Calculated properties

Lu2MoO6 [C2/c, #15]; DFT-r2SCAN; bulk modulus B0 138 GPa
GaAl3Te4 [P3m1]; r2SCAN+rVV10; rigidity modulus 16 GPa; Young's modulus E 40 GPa
Zr3Tl2N2 [P-3m1]; DFT-r2SCAN; atomic volume 17 Å³ per atom
Ag2GeS3 [Pnnm]; r2SCAN+rVV10; net magnetization 0.0 μB per atom
Hf2Ta2GaC3 [R-3m, #166]; DFT-r2SCAN; rigidity modulus 125 GPa; Young's modulus E 313 GPa
Tl2VF4 [I4/mmm, #139]; r2SCAN+U; heat of formation -2.4 eV per atom
Hf9AlSi4 (001) [Fmmm, #69], another cut; DFT-r2SCAN; surface energy σ 1.9 J/m^2
InAlSiS4 [I222, #23]; DFT-PBEsol; bulk modulus B0 22 GPa
CdUO4 [P21/c], (001) surface; DFT-r2SCAN; surface energy σ 0.8 J/m^2
Ni3(PO4)2 [Cmce, #64]; DFT-HSE06; calculated minimum direct energy gap 5.07 eV; density 4.83 g/cm^3; energy relative to competing phases 41 meV atom⁻¹ [experimental value: Ni3(PO4)2 (P21/c): band gap 4.74 eV (powder, diffuse reflectance)]
Dy4Cu6S9 (10-12) [P-3m1, #164]; DFT-r2SCAN; surface energy σ 0.5 J/m^2
TaSiTe [P4/nmm, #129]; r2SCAN+rVV10; density 8.88 g/cm^3; energy relative to competing phases 57 meV atom⁻¹; atomisation energy per atom 5.65 eV per atom; electronic DOS g(EF) 0.39 per eV per atom
Mn2AlSi2 [C2/m, #12]; DFT-r2SCAN; atomic volume 14 Å³ per atom
NaCoTiO4 (201) [Pmmn, #59], no spin; DFT-r2SCAN; surface energy σ 1.1 J/m^2
CsNaHf2Ta32Bi4 [P4mm, #99]; r2SCAN+rVV10; heat of formation 0.0 eV per atom
chalcopyrite AgAlSe2; derived from HSE06, and from the study of doping limits (r2SCAN, against HSE06's band edges); energy difference between the n-type and p-type doping limits 1.68 eV
Pt3Ga2Si4 (103) [I4/mmm, #139]; DFT-r2SCAN; work function Φ 4.8 eV
Ge12Si12O47Te [P1, #1]; DFT-HSE06; calculated bandgap 3.6 eV
GaAsO3 [R-3]; r2SCAN+rVV10; density 4.90 g/cm^3; energy relative to competing phases 28 meV atom⁻¹; atomisation energy per atom 4.62 eV per atom
ZnThSe3 [Cmcm, #63]; DFT-r2SCAN; bulk modulus B0 74 GPa
Cu6Zn7Al4Se16 [I-43m, #217], neutral Zn-site vacancy (VZn); DFT-r2SCAN; change in net spin moment caused by a single vacancy 0.00 μB
TiRu2OsAl2 [P4/mmm, #123]; DFT-r2SCAN; atomic volume 14 Å³ per atom
AgMnTeO6 [C2, #5]; r2SCAN+U; atomic volume 12 Å³ per atom
LaInSe [P4/nmm], (111) surface; r2SCAN+rVV10; work function Φ 3.1 eV